Calculated properties

PET-OMAD-S (machine-learned potential) predicts that BaPbZr2O6 (I4mm) (+1.6% biaxial strain in the (001) plane) has a V/N of 14.9 Å3/atom.
r2SCAN+rVV10 predicts that WMo2VTe8 (Pm) (remark: doubtful: it includes the strain energy of another functional's geometry) has an E_f of -0.26 eV atom⁻¹.
MACE-MPA-0 (machine-learned potential) predicts that NaLiNb2O6 (R3) has a V/N of 12.0 Å3/atom.
rev-vdW-DF2 predicts that GaSb2BN4 (#25) has a density of electronic states g(E) within roughly 0.2 eV on either side of the Fermi level of 0.336 states/eV per atom.
vdW-DF gives MgAg2 (#227) a lowest optical-branch frequency at the BZ center (negative for an imaginary mode) of -32.28 cm⁻¹.
GGA-PBE gives a sheet of CuSnO2 (+1.5% biaxial strain in its plane) (remark: doubtful) a density of electronic states g(E) within roughly 0.2 eV on either side of the Fermi level of 0.298 states/eV per atom and an average in-plane stress σ2D (+ tensile, − compressive) of 1.411 N/m.
PET-OMAD-S (machine-learned potential) gives Zr2WAlN4 (#8) an E_f of -1.09 eV atom⁻¹.
PET-OMAD-S (machine-learned potential) gives rock-salt LaSb (#225) a V/N of 34.1 Å3/atom. As measured, it has a volume of 33.93 Å³/atom (diffraction).
GGA-PBE predicts that Ti2SiGe (#47) has a V/N of 15.4 Å3/atom.
GGA-PBE predicts that LuGa2AlO6 (#146) (R3 configuration, 54% heteroatomic pairs) has a volumetric mass density of 6.881 g cm⁻³, an average nearest-neighbour interatomic distance of 1.954 angstrom, a lattice constant a of 5.157 angstrom and a c-axis length of 27.50 angstrom.
vdW-DF-C09 gives Ru2PdNi2Si10 (#160) a density of electronic states g(E) within roughly 0.4 eV on either side of the Fermi level of 0.323 states/eV per atom.
GGA-PBE predicts that ZrO2 (P42/nmc) (-1.5% biaxial strain in the (001) plane) has a lowest optical-branch frequency at the BZ center (negative for an imaginary mode) of 100.7 cm⁻¹, an average high-frequency dielectric constant of 5.448, a polarization-averaged long-wavelength refractive index of 2.334 and a ne − no of -0.123. Experiment gives ZrO2 (tetragonal, P42/nmc) a refractive index of 2.05 (film, visible region, approximate). Experiment gives unstrained ZrO2 (baddeleyite, P21/c) a size of the birefringence of 0.07 (greatest minus least index). Experiment gives unstrained ZrO2 (tetragonal, P42/nmc) an electronic permittivity of 4.9 (average over directions).
PBE+U gives GdNd4Ru8Pb15 (Pm) a lattice constant a of 7.578 angstrom, a lattice parameter b of 4.567 angstrom, a c-axis length of 19.32 angstrom and a ∠(a, c) of the conventional cell of 90.60 degrees.
HSE06@PBE gives CdSnO2 (#99) a calculated Eg of 1.13 eV.
GGA-PBEsol predicts that BaCaTi2O6 (#123) (P4/mmm configuration, 33% heteroatomic pairs) has a volumetric mass density of 5.144 g cm⁻³ and an average nearest-neighbour interatomic distance of 2.096 angstrom.
GFN1-xTB (tight binding) predicts that SnSi3 (#160) (under biaxial strain of +0.75% in the (0001) plane) has a V/N of 24.6 Å3/atom.
GGA-PBEsol gives In2GaAlAs4 (Pmm2) (-1.6% biaxial strain in the (100) plane) a lattice constant a of 4.205 angstrom, a lattice parameter b of 8.180 angstrom, a c-axis length of 5.783 angstrom, a volumetric mass density of 5.226 g cm⁻³, an average nearest-neighbour interatomic distance of 2.493 angstrom and a shortest In–X distance (X in the first shell) of 2.587 angstrom.
WC predicts that ZrTi2N3 (#71) (under biaxial strain of +1% in the (001) plane) has a density of electronic states g(E) within roughly 0.2 eV on either side of the Fermi level of 0.430 states/eV per atom.
GGA-PBEsol predicts that rock-salt ScN (Fm-3m) has an E_f of -2.12 eV atom⁻¹. When it is measured, the formation enthalpy is -68 kcal/mol (298 K).
rev-vdW-DF2 gives GeSnO2 (#99) a calculated Eg of 0.77 eV.
PBE+D3(BJ) gives SnZnO2 (Pm) a shortest Zn–X distance (X in the first shell) of 2.006 angstrom and a longest Zn bond length in the first coordination shell of 2.129 angstrom.
r²SCAN predicts that 1T-FeCl2 (P-3m1) has a density of electronic states g(E) within roughly 0.4 eV on either side of the Fermi level of 0.654 states/eV per atom and a maximum local spin moment of 3.522 μ_B. When FeCl2 (hexagonal, R-3m) is measured, the ordered moment is 4.4 μB (for Fe, neutron diffraction).
LDA gives WSTe (#187) (at 1.5 GPa) a V/N of 19.8 Å3/atom.
GGA-PBE gives Ga4SbAs3 (#215) an E_f of -0.28 eV atom⁻¹.